1. cubic CuIrSc₂ (space group Fm3̄m), +2.4% (110) biaxial strain, out-of-plane dimension fixed: r2SCAN computed band gap 0.00 eV
2. B2 ruthenium aluminide, -2.4% strain applied along the [001] axis: r2SCAN volume 13.1 Å³/atom [experiment: unstrained RuAl (Pm-3m): volume = 13.39 Å³/atom (diffraction)]
3. cubic Rh₇Ti (space group Fm3̄m): HSEsol density of states within about 0.2 eV of the Fermi level 0.795 states/eV per atom
4. VMnF6 (space group R-3): PBEsol (remark: not the ground state) elastic constant C13 10.94 GPa, elastic constant C33 54.57 GPa, elastic constant C44 26.82 GPa, largest spin moment on one atom 4.219 μB, Poisson's ratio (Hill average) -0.002, longitudinal speed of sound in a polycrystal 3.450 km/s